{"compound": "(100)-oriented WPtCu surface", "space_group": "P4/nmm", "system": "film 4.1 angstroms in thickness", "method": "DFT-r2SCAN", "workfunction [eV]": 4.6}
{"compound": "Ga3NP2", "space_group": "Imm2", "method": "DFT-HSE06", "calculated largest E_g near the Fermi energy [eV]": 1.165, "calculated highest occupied to lowest unoccupied eigenvalue gap [eV]": 1.165}
{"compound": "(11-20)-oriented O3-type NaTiS2 surface", "system": "film 13.9 angstroms in thickness", "method": "BEEF-vdW", "DOS within ~0.2 eV of E_F [states/eV per atom]": 0.523}
{"compound": "(001)-oriented Sc2Ti2CBi2 surface", "space_group": "I4/mmm", "system": "film 22.3 angstroms in thickness", "method": "DFT-r2SCAN", "γ_surf [J/m^2]": 0.5}
{"compound": "Cs2RuCl6", "space_group": "Fm-3m", "method": "M06-SX", "calculated highest occupied to lowest unoccupied eigenvalue gap [eV]": 2.103, "largest atomic spin magnetic moment [μB]": 1.697}
{"compound": "(100)-oriented ordered Ba0.75Sr0.25 surface", "space_group": "C2/m", "system": "film 9.2 angstroms in thickness", "method": "DFT-r2SCAN", "γ_surf [J/m^2]": 0.3}
{"compound": "IrCo6Pt", "space_group": "P-6m2", "system": "neutral Pt-on-Co antisite (site 1 of 2), 24-atom cell", "method": "DFT-HSE06", "remark": "doubtful: the cells may be in different spin or electronic states, so their differences needn't come from the stated change", "total spin magnetic moment of the cell [μB]": 39.3}
{"compound": "(100)-oriented layered perovskite Sr2VO4 surface", "system": "film 3.8 angstroms in thickness", "method": "DFT-PBEsol", "DOS within ~0.2 eV of E_F [states/eV per atom]": 0.453, "spin polarization P close to the Fermi level [%]": 99.81, "largest atomic spin magnetic moment [μB]": 0.744}
{"compound": "EuIrSn2", "space_group": "Cmcm", "system": "(010) surface, 5.5 Å film", "method": "DFT-HSE06", "remark": "doubtful: it includes the strain energy of another functional's geometry", "γ_surf [J/m^2]": 0.7}
{"compound": "HfAuN", "space_group": "Pmmn", "system": "(010) surface, 10.1 Å film", "method": "r2SCAN+SOC", "remark": "doubtful", "DOS within ~0.2 eV of E_F [states/eV per atom]": 0.267}
{"compound": "La5Ti2O12", "space_group": "C2/m", "system": "neutral Ti vacancy, 38-atom cell", "method": "HISS", "DOS within ~0.4 eV of E_F [states/eV per atom]": 0.670}
{"compound": "MgSO4", "space_group": "I-4", "system": "Te substituting for S, 1 in 4", "method": "HSE03", "calculated largest E_g near the Fermi energy [eV]": 5.180, "calculated highest occupied to lowest unoccupied eigenvalue gap [eV]": 5.180}
{"compound": "Hf2NbGe", "space_group": "P4/mmm", "system": "(110) surface, 4.9 Å film", "method": "DFT-PBEsol", "workfunction [eV]": 4.3}
{"compound": "Co2ZrGe2", "space_group": "Fmmm", "method": "SOGGA", "calculated band gap [eV]": 0.0}
{"compound": "(100)-oriented RbLiSe surface", "space_group": "P4/nmm", "system": "film 16.0 angstroms in thickness", "method": "vdW-DF-C09", "EA [eV]": 1.5}
{"compound": "24R-SiC", "space_group": "R3m", "system": "Cu substituting for Si (site 5 of 8), 12.5% Cu", "method": "BEEF-vdW", "remark": "doubtful", "total spin magnetic moment of the cell [μB]": 0.120, "largest atomic spin magnetic moment [μB]": 0.032}
{"compound": "TaPd7", "space_group": "C2/m", "system": "Au substituting for Pd (next to 8 Pd and 4 Ta), 1 in 28", "method": "DFT-r2SCAN", "lattice parameter a [Å]": 5.611, "length of lattice vector b [Å]": 5.610, "unit-cell parameter c [Å]": 8.209, "⟨d_NN⟩ (dopant site, 12-fold coordination) [Å]": 2.772, "atomic volume change ΔΩ/Ω_0 [%]": 0.587}
{"compound": "Mo3B2", "space_group": "P4/mbm", "method": "DFT (LDA)", "DOS within ~0.4 eV of E_F [states/eV per atom]": 0.508}
{"compound": "Ba4LaO5", "space_group": "I4", "system": "(100) surface, 17.1 Å film", "method": "DFT-r2SCAN", "γ_surf [J/m^2]": 0.5}
{"compound": "Au2In2BiSb", "space_group": "P-4m2", "system": "Sn substituting for In (site 1 of 2), 12.5% Sn", "method": "vdW-DF3-opt2", "DOS within ~0.4 eV of E_F [states/eV per atom]": 0.422}
{"compound": "Y3Rh4In7", "space_group": "P-1", "system": "neutral Rh-on-In antisite (site 2 of 4), 28-atom cell, from the pure elements", "method": "DFT-HSE06", "remark": "doubtful: it includes the strain energy of another functional's geometry", "E_form [eV]": 0.4}
{"compound": "InGaSe3", "space_group": "C2/m", "system": "sheet, 1 layer", "method": "HSE03", "conduction-band effective mass [m_e]": 0.27}
{"compound": "(11-20)-oriented GaAl2BP4 surface", "space_group": "P3m1", "system": "film 9.2 angstroms in thickness", "method": "HSE03", "calculated min. direct gap [eV]": 1.674}
{"compound": "TaMnTe2", "system": "neutral Te-on-Mn antisite in a sheet, 32-atom cell", "method": "DFT-r2SCAN", "DOS within ~0.4 eV of E_F [states/eV per atom]": 0.492, "spin polarization P close to the Fermi level [%]": 3.72, "total spin magnetic moment of the cell [μB]": 10.15, "largest atomic spin magnetic moment [μB]": 2.333}
{"compound": "BaAgBi", "space_group": "P63/mmc", "method": "PET-OMAD-S (machine-learned potential)", "atomic volume [Å^3/atom]": 32, "expt.": "volume 32.17 Å³/atom (293 K, diffraction)"}
{"compound": "Au5Ga2Ge2", "space_group": "C2/m", "system": "substitutional Zn impurity at the Ga site, 1-in-6 replacement", "method": "DFT-PBEsol", "DOS within ~0.4 eV of E_F [states/eV per atom]": 0.355}
{"compound": "IrAu2Zn5", "space_group": "I4/mmm", "system": "(100) surface, 6.0 Å film", "method": "DFT-PBEsol", "DOS within ~0.2 eV of E_F [states/eV per atom]": 0.302}
{"compound": "FeCo2PdNi4", "space_group": "P-4m2", "system": "neutral antisite Ni on the Fe sublattice, calculated in a cell of 32 atoms", "method": "BEEF-vdW", "DOS within ~0.4 eV of E_F [states/eV per atom]": 1.170, "spin polarization P close to the Fermi level [%]": -68.60, "total spin magnetic moment of the cell [μB]": 33.68, "largest atomic spin magnetic moment [μB]": 2.726}
{"compound": "LiZn2GaSe4", "space_group": "I-42m", "system": "neutral antisite Ga on the Zn sublattice, calculated in a cell of 40 atoms", "method": "vdW-DF3-opt1", "calculated largest E_g near the Fermi energy [eV]": 1.335, "calculated highest occupied to lowest unoccupied eigenvalue gap [eV]": 0.000}
{"compound": "Mg2CoBr6", "space_group": "P-31m", "system": "nanosheet, 2L", "method": "r2SCAN+rVV10", "ionization energy [eV]": 6.9}
{"compound": "(010)-oriented Sc4BBrCl4 surface", "space_group": "C2/m", "system": "film 5.3 angstroms in thickness", "method": "DFT-r2SCAN", "γ_surf [J/m^2]": 1.0}
{"compound": "Zr4PdAg", "space_group": "P4/mmm", "system": "neutral Pd-on-Zr antisite (13-fold site), 24-atom cell, from the pure elements", "method": "optB88-vdW", "remark": "doubtful: it includes the strain energy of another functional's geometry", "E_form [eV]": 0.4}